Calculated properties

Within PBE+D3(BJ), AuI (P42/ncm) is found to have an atomic volume of 31.4 A^3/atom. In the lab, it shows a volume of 32.48 Å³/atom (diffraction).